Simulation summary

Q: What does HSE06 give for PdRuYLa in #216?
A: The calculated band gap is 0.00 eV.

Task: estimate the LDA result for LiSe in #2.
Answer: calculated band gap 0.47 eV

Task: estimate the rSCAN result for AlB2N3 in #156.
Answer: calculated band gap 3.67 eV

Q: What does HSE06+D3(BJ) give for W3MoS3Se5 in P3m1 (at 3 GPa)?
A: The calculated band gap is 0.70 eV.

Experiment gives unstrained RhNb (L1_0, P4/mmm) a band gap of 0 eV (a metal, no gap).
Q: What does HSE06 give for RhNb in #123 (applied [100]–[001] shear of +3.6%)?
A: The calculated band gap is 0.00 eV.

Q: What does HSE06 give for Zn3Ca2Sr in #123?
A: The calculated band gap is 0.00 eV.

Q: What does HSE06 give for Al2In2N3Sb in #6 (biaxial ε_∥ = -1.5%, (100) plane)?
A: The calculated band gap is 0.00 eV.

As measured, InAs (wurtzite, P63mc) has a band gap of 0.44 eV (nanostructure, 300 K, polarized photocurrent spectroscopy).
Q: What does evGW0@r2SCAN give for wurtzite indium arsenide (uniaxial strain ε = -0.8% along [0001])?
A: The calculated band gap is 0.42 eV.